{"formula": "millerite (NiS)", "xc": "vdW-DF3-opt2", "magnetic moment [μB per atom]": 0.00}
{"formula": "Al4 W1", "sg": "#8", "xc": "B3LYP", "magnetic moment [μB per atom]": 0.03}
{"formula": "Pt3 Tm1", "sg": "#221", "xc": "r2SCAN+D3", "remark": "4f moments left out", "magnetic moment [μB per atom]": 0.00}
{"formula": "orthorhombic GdFeO3", "xc": "r2SCAN+D4", "remark": "in its own antiferromagnetic order", "magnetic moment [μB per atom]": 0.00, "expt.": "saturation moment per atom 0.0098 μB (orthoferrite, in a saturating field, weak ferromagnetic moment of canted antiferromagnet)"}
{"formula": "rock-salt EuS", "xc": "r2SCAN", "magnetic moment [μB per atom]": 3.48, "expt.": "saturation moment per atom 3.4 μB (powder, saturation magnetization extrapolated to 0 K)"}
{"formula": "orthorhombic EuF3", "xc": "LDA", "magnetic moment [μB per atom]": 1.50}
{"formula": "Cu2CoSnS4", "sg": "I-42m", "xc": "AM05", "remark": "in its own antiferromagnetic order", "magnetic moment [μB per atom]": 0.00}
{"formula": "CsCl-type HfRh", "xc": "AM05", "magnetic moment [μB per atom]": 0.00}
{"formula": "dhcp La", "sg": "P63/mmc", "xc": "BLYP", "magnetic moment [μB per atom]": 0.00}
{"formula": "pyrite-type RuO2", "xc": "r2SCAN+D4", "remark": "in its own antiferromagnetic order", "magnetic moment [μB per atom]": 0.00}
{"formula": "CrSb2", "sg": "Pnnm", "xc": "AM05", "remark": "in its own antiferromagnetic order", "magnetic moment [μB per atom]": 0.00, "expt.": "CrSb2 (I4/mcm): saturation moment per atom 0.4 μB (saturation moment)"}
{"formula": "CdCl2-type CoCl2", "xc": "revTPSS", "remark": "it relaxed far from the starting structure", "magnetic moment [μB per atom]": 1.00}
{"formula": "spinel FeCr2O4", "xc": "revTPSS", "remark": "in its own antiferromagnetic order", "magnetic moment [μB per atom]": 0.00, "expt.": "saturation moment per atom 0.12 μB (spinel, 4 K)"}
{"formula": "B2 TiCo", "xc": "rev-vdW-DF2", "magnetic moment [μB per atom]": 0.39}
{"formula": "half-Heusler MnIrSn", "xc": "SCAN", "remark": "in its own antiferromagnetic order", "magnetic moment [μB per atom]": 0.00}
{"formula": "eskolaite (Cr2O3)", "xc": "optB86b-vdW", "remark": "in its own antiferromagnetic order", "magnetic moment [μB per atom]": 0.00}
{"formula": "Heusler Co2FeGa", "xc": "BLYP", "magnetic moment [μB per atom]": 1.26, "expt.": "saturation moment per atom 1.3 μB (low temperature compared to Tc, SQUID magnetometry)"}
{"formula": "Fe7C3", "sg": "Pnma", "xc": "revPBE", "magnetic moment [μB per atom]": 1.24}
{"formula": "B2 Ba1 Cu1 O5", "sg": "#5", "xc": "revPBE", "remark": "in its own antiferromagnetic order", "magnetic moment [μB per atom]": 0.00}
{"formula": "CaCu5-type LaNi5", "xc": "PBEsol", "magnetic moment [μB per atom]": 0.21}
{"formula": "Heusler-type Mn3Si", "xc": "r2SCAN+rVV10", "magnetic moment [μB per atom]": 0.25}
{"formula": "Co3Sn2S2", "sg": "R-3m", "xc": "vdW-DF3-opt2", "magnetic moment [μB per atom]": 0.14, "expt.": "saturation moment per atom 0.1329 μB (shandite, magnetometry)"}
{"formula": "Nb", "sg": "Im-3m", "xc": "RPBE", "magnetic moment [μB per atom]": 0.00}
{"formula": "β-pyrochlore CsOs2O6", "xc": "HSE06", "magnetic moment [μB per atom]": 0.03}
{"formula": "1T-CrTe2", "xc": "LDA", "magnetic moment [μB per atom]": 0.78, "expt.": "saturation moment per atom 0.7 μB (magnetisation)"}
{"formula": "USi3", "sg": "Pm-3m", "xc": "r2SCAN", "remark": "in its own antiferromagnetic order", "magnetic moment [μB per atom]": 0.00}
{"formula": "HgCr2Se4", "sg": "Fd-3m", "xc": "optB86b-vdW", "magnetic moment [μB per atom]": 0.86, "expt.": "saturation moment per atom 0.806 μB (spinel)"}
{"formula": "Nb2 Ni1 O6", "sg": "#60", "xc": "r2SCAN0", "magnetic moment [μB per atom]": 0.22}
{"formula": "hcp Y", "sg": "P63/mmc", "xc": "vdW-DF-cx", "magnetic moment [μB per atom]": 0.00}
{"formula": "MnGa4", "sg": "Im-3m", "xc": "HSEsol", "remark": "in its own antiferromagnetic order", "magnetic moment [μB per atom]": 0.00}
{"formula": "Rh2 Sn1 V1", "sg": "#139", "xc": "revPBE", "remark": "in its own antiferromagnetic order", "magnetic moment [μB per atom]": 0.00}
{"formula": "Bi2 Mn1 Te4", "sg": "#166", "xc": "vdW-DF3-opt2", "remark": "in its own antiferromagnetic order", "magnetic moment [μB per atom]": 0.00}